## CaGeO3 [R-3, No. 148]
DFT (LDA) results
remark: doubtful: it includes the strain energy of another functional's geometry
ΔH_f: -2.7 eV per atom
measured: CaGeO3 (P-1): formation enthalpy -1280 kJ/mol, or -2.66 eV/atom (298 K, thermochemical tables)

## Hf3NbCN3 [Pm-3m, No. 221]
DFT-r2SCAN results
ΔH_f: -1.6 eV per atom

## AgTlTe [P4/nmm, No. 129]
WC results
remark: doubtful: it includes the strain energy of another functional's geometry
ΔH_f: -0.1 eV per atom
measured: AgTlTe (Pnma): formation enthalpy -62.8 kJ/mol, or -0.217 eV/atom (298 K, EMF)

## LiAlI4 [I-4]
PET-OMat-S (machine-learned potential) results
ΔH_f: -1.0 eV per atom

## Y2Ga2Al3As7 [R3m, No. 160]
DFT-PBEsol results
ΔH_f: -0.5 eV per atom

## Ba3NF3 [P2_1/m, No. 11]
DFT (LDA) results
remark: doubtful: it includes the strain energy of another functional's geometry
ΔH_f: -2.8 eV per atom

## MgHg4Se5 [R3m, No. 160]
DFT-PBEsol results
ΔH_f: -0.4 eV per atom

## CdHg3S4 [P-43m, No. 215]
rSCAN results
ΔH_f: -0.4 eV per atom

## NiSi2 [Pnnm, No. 58]
SevenNet-0 (machine-learned potential) results
remark: doubtful: it relaxed to a cell whose proportions differ from the given one's by over 8%
ΔH_f: -0.3 eV per atom
measured: NiSi2 (Fm-3m): formation enthalpy -87.7 kJ/mol (thermochemical value of Oelsen and Samson-Himmelstjerna)

## Sn3Pb5 [P-43m, No. 215]
SG4 results
ΔH_f: 0.3 eV per atom

## AuCu4Sn [F-43m, No. 216]
WC results
remark: doubtful: it includes the strain energy of another functional's geometry
ΔH_f: 0.0 eV per atom

## Na3RbAg2Bi2 [Pm, No. 6]
DFT-r2SCAN results
ΔH_f: -0.3 eV per atom

## FrCsIn2S4 [C2, No. 5]
DFT-PBEsol results
ΔH_f: -0.9 eV per atom

## Na2CdZnF6 [Fm-3m, No. 225]
DFT-HSE06 results
ΔH_f: -2.5 eV per atom

## Ag2CoSiO4 [I-42m, No. 121]
N12 results
ΔH_f: -1.2 eV per atom

## Pt3B [P6322]
OFR2 results
ΔH_f: -0.2 eV per atom

## KSe8 [I-4m2, No. 119]
SevenNet-0 (machine-learned potential) results
ΔH_f: -0.2 eV per atom

## In6N5As [P31m, No. 157]
DFT-PBEsol results
ΔH_f: 0.0 eV per atom

## CrCu3Te4 [P-43m, No. 215]
DFT-r2SCAN results
ΔH_f: -0.2 eV per atom

## Cu2SbTe [P-6m2, No. 187]
WC results
ΔH_f: 0.0 eV per atom

## ZnGa4P4S [R3m, No. 160]
r2SCAN+D3(BJ)-ATM results
remark: doubtful: it includes the strain energy of another functional's geometry
ΔH_f: -0.6 eV per atom

## Pb6SnSe7 [I4/mmm, No. 139]
DFT-PBEsol results
ΔH_f: -0.5 eV per atom

## Na3YP2O8 [C2/m, No. 12]
BLYP results
remark: doubtful: it includes the strain energy of another functional's geometry
ΔH_f: -2.6 eV per atom

## BiSb3Se4Te2 [Cm]
HSE06+D3(BJ) results
ΔH_f: -0.3 eV per atom

## Ta2Al3 [Fdd2, No. 43]
DFT-r2SCAN results
ΔH_f: -0.3 eV per atom
measured: Ta2Al3 (phase not stated): formation enthalpy -94.6 kJ/mol (298 K, Knudsen effusion mass spectrometry)

## wolframite-type MgMoO4 [P2/c, No. 13]
WC results
ΔH_f: -2.5 eV per atom
measured: MgMoO4 (C2/m): formation enthalpy -329.9 kcal/mol (298 K)

## CaInN [P4/nmm, No. 129]
optB86b-vdW results
ΔH_f: -0.7 eV per atom

## Ta3Rh [Pm-3n]
MS2 results
ΔH_f: -0.3 eV per atom

## Sc2Se3 [C2/m]
DFT-PBEsol results
ΔH_f: -1.7 eV per atom

## Ag3PS4 [Pmn2_1, No. 31]
optB88-vdW results
remark: doubtful: it includes the strain energy of another functional's geometry
ΔH_f: -0.3 eV per atom

## AuAs [Imma, No. 74]
PBEsol+D3(BJ) results
remark: doubtful: it includes the strain energy of another functional's geometry
ΔH_f: 0.1 eV per atom

## MoNiCu [P-6m2, No. 187]
RPA@r2SCAN results
remark: doubtful: it includes the strain energy of another functional's geometry
ΔH_f: 0.1 eV per atom